DFT results

* hexagonal niobium diboride, uniaxial strain ε = -1% along [11$\bar{2}$0]: r2SCAN (remark: without LO-TO splitting) highest phonon wavenumber at q = 0 (without LO–TO splitting) 823 cm-1
* CdHgZnTe$_{3}$ in P3m1, at the lattice parameters of MgHgZnTe$_{3}$: HSE06@PBE computed E$_{g}$ 1.0 eV
* L10 titanium monoaluminide: PET-OMat-S (machine-learned potential) formation energy -0.4 eV atom⁻¹; vs observed: formation enthalpy = -72.7 kJ/mol
* TaWMo in I4mm: SevenNet-0 (machine-learned potential) formation energy -0.2 eV atom⁻¹
* WC-type molybdenum monocarbide: rVV10 c-axis resistivity–mean free path product 19.05 10⁻¹⁶ Ω m²
* sodium indate in R$\bar{3}$m, uniaxial strain ε = -0.5% along [0001]: PBEsol V/N 12 A^3/atom
* Ti2HfC3 in I4/mmm: PET-MAD-S 1.6 (machine-learned potential) min. optical phonon freq. at Γ (imag. as negative) 164.6 cm-1
* InAlN$_{2}$ in R$\bar{3}$m, shear strain of +1.12% between the [1$\bar{1}$00] and [0001] directions: PET-OMAD-S (machine-learned potential) E(ε) − E(0) 0.481 meV/atom, shear stress component 1.342 GPa
* zinc-blende indium(III) phosphide, uniaxial strain ε = -1% along [111]: PET-MAD-S 1.6 (machine-learned potential) directionally averaged lattice thermal conductivity κ$_{L}$ at 300 K 69.90 W/(m·K), in-plane (⊥ c) lattice thermal conductivity at 300 K 70.50 W/(m·K), lattice contribution to the c-axis thermal conductivity at 300 K 68.69 W/(m·K), κ$_{l}$,avg (300 K, no isotope scattering) 70.58 W/(m·K); vs observed: InP (F-43m): thermal conductivity = 0.68 W/(cm K), or 68 W/(m K) (300 K, n-type); unstrained InP (cubic, F-43m): thermal conductivity = 70 W/(m K)
* K$_{4}$BrF$_{3}$ in Pm$\bar{3}$m: PBEsol B$_{0}$ 23 GPa
* Zn2STe in P3m1, +2% biaxial strain in the (0001) plane: Stillinger-Weber (force field) E(ε) − E(0) 11.19 meV/atom, mean in-plane stress (negative in compression) 3.483 GPa
* YInN$_{2}$ in P$\bar{4}$m2: PBEsol V/N 17 A^3/atom